According to DFT (PBEsol), TiTaCo3Ir (space group R3m) has a lattice parameter a of 4.700 Å, a unit cell dimension c of 12.10 Å, a density of 12.87 g/cm3 and a mean nearest-neighbour distance of 2.494 Å.
At the r2SCAN meta-GGA level, Tl2AgSb (space group Amm2) (at 0.5 gigapascals) shows a lattice parameter a of 4.757 Å, a lattice parameter b of 5.931 Å, a unit cell dimension c of 8.143 Å, a density of 9.228 g/cm3, a mean nearest-neighbour distance of 2.883 Å and a shortest center-to-vertex distance in the Sb coordination polyhedron of 2.752 Å.
According to HSE06 hybrid DFT, CdIn4P4S (space group R3m) ((0001) biaxial strain, ε = +1%) has a lattice parameter a of 4.210 Å, a unit cell dimension c of 50.84 Å, a density of 4.645 g/cm3, a mean nearest-neighbour distance of 2.542 Å, a shortest center-to-vertex distance in the In coordination polyhedron of 2.502 Å and a maximum first-shell In–neighbour separation r_max of 2.577 Å.
According to r2SCAN+D3(BJ), Hf2VS2Se4 (space group P-3m1) has a lattice parameter a of 3.616 Å, a unit cell dimension c of 18.01 Å, a density of 6.414 g/cm3, a mean nearest-neighbour distance of 2.558 Å, a shortest center-to-vertex distance in the S coordination polyhedron of 2.524 Å and a maximum first-shell S–neighbour separation r_max of 2.524 Å.
According to r2SCAN meta-GGA, ZnV2Se4 (space group C2/m) has a lattice parameter a of 13.71 Å, a lattice parameter b of 3.451 Å, a unit cell dimension c of 6.123 Å, a density of 6.177 g/cm3, a mean nearest-neighbour distance of 2.502 Å and a β (conventional cell) of 116.2 °.
At the r2SCAN+D3(BJ) level, C6H9N3S2 (space group P21) ((001) biaxial strain, ε = -2.4%) shows a lattice parameter a of 5.957 Å, a lattice parameter b of 7.276 Å, a unit cell dimension c of 10.21 Å, a density of 1.406 g/cm3, a mean nearest-neighbour distance of 1.177 Å and a shortest center-to-vertex distance in the S coordination polyhedron of 1.671 Å.
When SiO2 (coesite, C2/c) is measured, a = 7.143, c = 12.36 Å (296 K, monoclinic setting with gamma = 120 deg, X-ray diffraction, on the paper's own axes). When unstrained SiO2 (low moganite, C2/c) is measured, the density is 2.62 g/cm³ (298 K, crystallographic). At the HSE06 hybrid DFT level, coesite (SiO2) (space group C2/c) (uniaxial strain ∥ [001]: -0.8%) shows a lattice parameter a of 7.179 Å, a lattice parameter b of 12.45 Å, a unit cell dimension c of 7.126 Å, a density of 2.883 g/cm3, a mean nearest-neighbour distance of 1.610 Å and a shortest center-to-vertex distance in the Si coordination polyhedron of 1.601 Å.
At the DFT (PBEsol) level, MnCoNi6 (space group Pmm2) (uniaxial strain ∥ [001]: +1.5%) shows a lattice parameter a of 3.998 Å, a lattice parameter b of 4.907 Å, a unit cell dimension c of 4.353 Å, a density of 9.063 g/cm3, a mean nearest-neighbour distance of 2.430 Å and a shortest center-to-vertex distance in the Co coordination polyhedron of 2.443 Å.
When Mn3Si (β) at ambient pressure is measured, the density is 6.6 g/cm³ (phase stable above 600°, X-ray). At the DFT (PBEsol) level, Mn3Si (space group Pm-3n) (at 4 GPa) shows a lattice parameter a of 4.374 Å, a density of 7.657 g/cm3, a mean nearest-neighbour distance of 2.251 Å, a shortest center-to-vertex distance in the Mn coordination polyhedron of 2.187 Å, a maximum first-shell Mn–neighbour separation r_max of 2.678 Å and a volumetric change of -1.426 %.
As measured, NaUO3 (orthorhombic CaTiO3 type, Pnma) has a density of 7.2 g/cm³ (X-ray density, X-ray powder diffraction). According to DFT (PBEsol), NaUO3 (space group Pm-3m) has a lattice parameter a of 4.254 Å, a density of 6.663 g/cm3 and a mean nearest-neighbour distance of 2.303 Å.
When C4H8N2O3 (P21) is measured, a = 5.062, b = 6.7, c = 8.054 Å (single crystal, 90 K, single-crystal X-ray diffraction, on the paper's own axes). At the HSE06+D3 level, C4H8N2O3 (space group P21) (at 1 GPa) shows a lattice parameter a of 5.001 Å, a lattice parameter b of 6.517 Å, a unit cell dimension c of 7.955 Å, a density of 1.694 g/cm3, a mean nearest-neighbour distance of 1.112 Å and a shortest center-to-vertex distance in the O coordination polyhedron of 1.245 Å.
Experiment gives Zr2Si (C16, I4/mcm) a density of 6 g/cm³. At the r2SCAN meta-GGA level, Zr2Si (space group P4/nmm) shows a lattice parameter a of 3.923 Å, a unit cell dimension c of 7.654 Å, a density of 5.936 g/cm3, a mean nearest-neighbour distance of 2.782 Å and a shortest interatomic distance involving Zr of 2.774 Å.
At the HSE06 hybrid DFT level, TlLi2BiCl6 (space group R-3) (at 2 GPa) shows a lattice parameter a of 6.480 Å, a unit cell dimension c of 22.20 Å, a density of 3.949 g/cm3, a mean nearest-neighbour distance of 2.571 Å, a shortest center-to-vertex distance in the Tl coordination polyhedron of 3.111 Å and a maximum first-shell Tl–neighbour separation r_max of 3.111 Å.
At the r2SCAN meta-GGA level, Hf4NbN4 (space group I4/m) (at 5 gigapascals) shows a lattice parameter a of 6.993 Å, a unit cell dimension c of 4.508 Å, a density of 13.00 g/cm3, a mean nearest-neighbour distance of 2.198 Å, a shortest center-to-vertex distance in the Hf coordination polyhedron of 2.193 Å and a maximum first-shell Hf–neighbour separation r_max of 2.254 Å.
At the HSE06+D3 level, InSeCl7 (space group P1) (at 1 gigapascals) shows a lattice parameter a of 6.385 Å, a lattice parameter b of 8.247 Å, a unit cell dimension c of 9.842 Å, a density of 2.932 g/cm3, a mean nearest-neighbour distance of 2.260 Å and a shortest center-to-vertex distance in the In coordination polyhedron of 2.315 Å.
At the HSE06 hybrid DFT level, ordered Ba0.25Sr0.25Ca0.5Te2 (space group P422) shows a lattice parameter a of 6.980 Å, a unit cell dimension c of 8.395 Å, a density of 5.383 g/cm3 and a mean nearest-neighbour distance of 2.988 Å.